Simulation summary

Task: estimate the DFT-LDA result for Pb₂TiSnO₆ (space group Pmm2, #25) (+0.75% equibiaxial strain in (001)).
Answer: volume 12.8 Å³/atom

Task: estimate the HSE06@PBE result for cinnabar-type HgTe (+2% equibiaxial strain in (0001)).
Answer: calculated smallest direct gap 1.385 eV
Measurements on unstrained HgTe (F-43m) find a band gap of 0.0 eV (300 K).

Q: What does GGA-PBEsol give for LuYOsMg (space group F-43m) (+0.8% uniaxial strain along [110])?
A: The density of states within about 0.2 eV of the Fermi level is 0.593 states/eV per atom, the mean Fermi velocity is 4.605 10⁵ m/s, the energy relative to the unstrained cell is 0.317 meV/atom and the uniaxial stress, positive in tension is 0.678 GPa.

Task: estimate the r²SCAN+D3(BJ) result for In2SeS (space group P-6m2) (+2% biaxial strain in the (0001) plane).
Answer: electron effective mass 0.12 m_e

Task: estimate the GGA-PBE result for LaLuO3 (space group P3m1) (+1.5% biaxial strain in the (0001) plane, other dimensions held).
Answer: calculated band gap 3.57 eV
Experiment gives unstrained LaLuO3 (perovskite, Pnma) an optical gap of 5.6 eV.

Task: estimate the GGA-PBEsol result for HfZr₃O₈ (space group C222, #21).
Answer: elastic Debye temperature 369.7 K

Task: estimate the PW91 result for Ga₃AlN₄ (space group Pm, #6) (Pm-type order, 38% pairs of dissimilar atoms).
Answer: calculated band gap 2.41 eV
As measured, Ga3AlN4 (alloy, P63mc) has a band gap of 3.95 eV (film, 106 nm, 300 K, spectroscopic ellipsometry).

Q: What does GGA-PBE give for CoAuSn₈ (space group C222, #21) (remark: doubtful: it includes the strain energy of another functional's geometry)?
A: The formation energy is -0.05 eV/atom.

Q: What does GGA-PBE give for spinel CdAl₂O₄?
A: The electron effective mass is 0.30 m_e.

Task: estimate the PET-MAD-S 1.6 (machine-learned potential) result for Sn₃Si₄Ge₇ (space group R3m, #160) (-1.6% equibiaxial strain in (0001)).
Answer: energy relative to the unstrained cell 5.605 meV/atom and mean in-plane stress, positive in tension -2.320 GPa

Task: estimate the PET-OMat-S (machine-learned potential) result for TaNbN₂ (space group P6̄m2, #187) ([112̄0] axis strained uniaxially by +3%).
Answer: energy relative to the unstrained cell 15.57 meV/atom and uniaxial stress, positive in tension 14.93 GPa

Q: What does r²SCAN give for LaMg₃ (space group Fm3̄m, #225)?
A: The density is 3.351 g/cm³, the mean distance to the nearest neighbour is 3.242 Å, the lattice constant a is 7.488 Å and the mean distance from the Mg site to its 8 nearest neighbours is 3.242 Å.
As measured, LaMg3 (Fm-3m) has a = 7.468 Å (BiF3 type, powder, X-ray Rietveld refinement).

Task: estimate the PBE+D3(BJ) result for NbBiI (space group P3m1, #156).
Answer: formation energy -0.11 eV/atom

Q: What does r²SCAN give for MgZnO₂ (space group R3m, #160) (remark: doubtful: it includes the strain energy of another functional's geometry)?
A: The formation energy is -2.27 eV/atom.

Q: What does GGA-PBEsol give for ω-Ti?
A: The volume is 16.4 Å³/atom.
In the lab, Ti (P63/mmc) shows a volume of 17.66 Å³/atom (diffraction).

Q: What does GGA-PBE give for GaSb ((111)-plane biaxial strain: -4.5%, cell clamped out of plane) (remark: without LO-TO splitting)?
A: The highest zone-center phonon is 239 cm-1.
In the lab, GaSb (F-43m) shows a highest zone-centre phonon of 226 cm⁻¹ (by Raman scattering, on a bulk sample).

Q: What does RPBE give for TiBiAl₂O₆ (space group R3, #146)?
A: The magnetic moment is 0.10 μB/atom.

Q: What does GGA-PBE give for TiMoSe₂Te₂ (space group Pm, #6) (under an applied pressure of 1 GPa)?
A: The density of states within about 0.4 eV of the Fermi level is 0.631 states/eV per atom.

Task: estimate the GGA-PBE result for CoNi2Si6 (space group P-3m1).
Answer: density of states within about 0.2 eV of the Fermi level 0.206 states/eV per atom

Task: estimate the r²SCAN result for GeSn2N4 (space group P21/m).
Answer: lattice constant a 8.546 Å, lattice constant b 3.312 Å, lattice constant c 8.614 Å, density 5.708 g/cm³, mean distance to the nearest neighbour 1.922 Å and β of the conventional cell 119.1 °

Task: estimate the HSEsol result for Sn₂GeSiTe₈ (space group P4̄2m, #111).
Answer: calculated band gap 0.00 eV

Q: What does RPBE give for PtPdNi4 (space group R-3m)?
A: The magnetic moment is 0.36 μB/atom.

Q: What does GGA-PBE give for HfTiC2 (space group Cmmm) (remark: doubtful)?
A: The mean Fermi velocity is 5.993 10⁵ m/s.

Task: estimate the GGA-PBEsol result for AgAuSc₂O₄ (space group P6̄m2, #187).
Answer: lowest optical phonon at the zone centre (negative if imaginary) 43.19 cm⁻¹